tetragonal EuLa<sub>2</sub>Ga<sub>3</sub> in P4/mmm by DFT-HSE06 -> elastic constant C13 33.75 GPa, elastic constant C33 70.62 GPa, elastic constant C44 39.19 GPa, largest spin moment on one atom 7.030 μB, Poisson's ratio (Hill average) 0.235, longitudinal speed of sound in a polycrystal 3.631 km/s
fluorite TiO<sub>2</sub> by DFT-HSE06 -> formation energy -2.9 eV/atom [lab value: TiO2 (rutile, P42/mnm): formation enthalpy = -226 kcal/mol (298 K)]
orthorhombic LuTiGe<sub>4</sub> in Amm2 by DFT-PBEsol (remark: doubtful: it relaxed to a cell whose proportions differ from the given one's by over 8%) -> elastic Debye temperature 369.0 K
HfRhPtPd in Pmmm by DFT (LDA) -> calculated band gap 0.0 eV
MgHg2ZnTe4 in R3m by DFT-HSE06 -> electron effective mass 0.06 m_e
cubic VFe<sub>3</sub> in Pm-3m, -0.5% strain applied along the [111] axis by DFT-PBEsol (remark: doubtful) -> volume 11 Å³/atom
LaSiAl3 in I4mm, on the lattice of LaGaAl3 by OFR2 -> calculated band gap 0.0 eV
tetragonal Rh<sub>5</sub>Ni in P4/mmm, -2% strain applied along the [001] axis by DFT-r2SCAN -> volume 13 Å³/atom
monoclinic Zn<sub>2</sub>Al in C2/m, at the lattice parameters of Au<sub>2</sub>Al by DFT-r2SCAN -> density of states within about 0.2 eV of the Fermi level 0.332 states/eV per atom
monoclinic ordered Mg<sub>0.25</sub>Cd<sub>0.75</sub>Se<sub>0.25</sub>Te<sub>0.75</sub> in Pm by MACE-MPA-0 (machine-learned potential) -> formation energy -0.6 eV/atom
tetragonal Ba<sub>2</sub>MgS<sub>2</sub>Br<sub>2</sub> in I4/mmm, -2% biaxial strain parallel to (100) by DFT-PBEsol -> static dielectric constant 13
tetragonal ordered Mg<sub>0.5</sub>Cd<sub>0.5</sub>GeP<sub>2</sub> in I-4 by DFT-r2SCAN -> hole mass (harmonic mean over directions) 0.285 m_e
hexagonal Sc<sub>3</sub>Ir<sub>2</sub>In<sub>3</sub> in P-62m by DFT-PBEsol -> formation energy -0.7 eV/atom
LiRuF6 in P312, +1.2% biaxial strain in the (0001) plane by DD-RSH-CAM -> largest spin moment on one atom 2.109 μB
Zr4PtGa in I422 by DFT-HSE06 -> calculated band gap 0.0 eV
ScZn2SbSO5 in P1 by DFT-PBEsol -> electron effective mass 0.29 m_e
orthorhombic ZnGa<sub>3</sub>Si<sub>4</sub> in Imm2, at the lattice parameters of ZnGa<sub>3</sub>Al<sub>4</sub> by v2-sregTM -> density of states within about 0.2 eV of the Fermi level 0.388 states/eV per atom
monoclinic ordered Hf<sub>0.5</sub>Zr<sub>0.5</sub>Au<sub>2</sub>CuZn<sub>2</sub> in C2/m by MS1 -> calculated band gap 0.0 eV
orthorhombic MgHg<sub>2</sub>S<sub>3</sub> in Immm by optB86b-vdW -> density of states within about 0.2 eV of the Fermi level 0.284 states/eV per atom
orthorhombic LuAuOS in Cmme by DFT-r2SCAN -> formation energy -2.1 eV/atom
NbTiGe2 in P2/m, on the lattice of HfTiGe2 by DFT-r2SCAN -> density of states within about 0.2 eV of the Fermi level 0.525 states/eV per atom, mean Fermi velocity 4.530 10⁵ m/s, Drude plasma energy (mean over directions) 4.590 eV, resistivity times mean free path, ρλ (mean over directions) 13.09 10⁻¹⁶ Ω m²
monoclinic ordered Hg<sub>0.5</sub>Zn<sub>0.5</sub>Se in Cm by MN12-SX -> calculated band gap 0.8 eV
orthorhombic ordered Rb<sub>0.6</sub>Na<sub>0.4</sub>I in Immm by DFT-r2SCAN -> highest zone-centre vibration of the computed cell 168.0 cm⁻¹
trigonal SrPbCd<sub>2</sub>O<sub>2</sub>S<sub>2</sub> in P3m1 by mBEEF -> electron effective mass 0.34 m_e
cinnabar (HgS) in P3<sub>2</sub>21 by PET-OMAD-S+D3(BJ) (machine-learned potential) -> volume 22 Å³/atom [lab value: volume = 23.55 Å³/atom (diffraction)]
trigonal Au<sub>2</sub>ZnGa<sub>2</sub> in P-3m1, at the lattice parameters of Pt<sub>2</sub>ZnGa<sub>2</sub> by DFT-r2SCAN -> lowest optical phonon at the zone centre (negative if imaginary) 40.04 cm⁻¹
Ni2Ge3O8 in C2/m by SOGGA -> volume 10 Å³/atom
ZrVW4 in F-43m by DFT-PBEsol -> resistivity at 300 K 22 μΩ cm
Mg2TiO4 in Imma by GW (G0W0@PBEsol) -> calculated smallest direct gap 6.498 eV
rhombohedral Ti<sub>2</sub>Nb<sub>2</sub>Ru in R-3m by MACE-MPA-0 (machine-learned potential) -> lowest optical phonon at the zone centre (negative if imaginary) 153.2 cm⁻¹
trigonal RbNaPdC<sub>2</sub> in P3m1 by PET-OMAD-S (machine-learned potential) -> elastic constant C11 31.44 GPa, elastic constant C12 22.65 GPa, elastic constant C13 15.69 GPa, elastic constant C33 279.2 GPa, elastic constant C44 3.78 GPa
trigonal ordered Hg<sub>0.375</sub>Zn<sub>0.625</sub>S<sub>0.625</sub>Se<sub>0.375</sub> in P3m1, -1.2% biaxial strain parallel to (0001) by DFT-PBEsol -> lowest optical phonon at the zone centre (negative if imaginary) 12.10 cm⁻¹